Calculated properties

compound & symmetry & expt. & theory & remark & calculated band gap [eV] \\
\hline
Be16PbGe8Si7P32 & I-4, No. 82 & - & r2SCANh & - & 1.60 \\
Rb2TiO3 & Cmce & - & DD-r2SCANH with spin-orbit coupling & - & 7.51 \\
inverse perovskite Ba3GeO & Pnma, No. 62 & optical gap 0.58 eV (at an unstated temperature, by diffuse reflectance, on a polycrystal) & HSE & - & 0.60 \\
Ti2GaN MAX phase & - & - & r2SCANh & - & 0.00 \\
Na2NbI6 & P321, No. 150 & - & HSE & - & 1.09 \\
CuIn3P2Te2 & P-4m2 & - & HSE & - & 0.79 \\
MnAl6Si2 & P-62m, No. 189 & - & r²SCAN & - & 0.00 \\
Pb3GeO5 & P21 & - & DD-r2SCANH with spin-orbit coupling & - & 3.75 \\
BaBiO2Cl & Cmcm, No. 63 & band gap 3.71 eV (powder, UV-vis diffuse reflectance) & DD-r2SCANH with spin-orbit coupling & - & 5.10 \\
BiIr2O6 & P-31m, No. 162 & - & HSE & - & 0.74 \\
Sn15ReTe16 & R3m, No. 160 & - & HSE & - & 0.00 \\
Ca3MoO6 & R3, No. 146 & - & HSE & - & 4.13 \\
Mg2InTaO6 & R3, No. 146 & - & evGW0 & - & 6.58 \\
Pr2Ti3O8Cl2 & Pbcn, No. 60 & - & r²SCAN & 4f levels left out & 3.53 \\
KBi4Cu3W8O32 & P-1, No. 2 & - & HSE & - & 2.42 \\
Bi8TaSb7O32 & P-1, No. 2 & - & G0W0 with spin-orbit coupling & - & 4.36 \\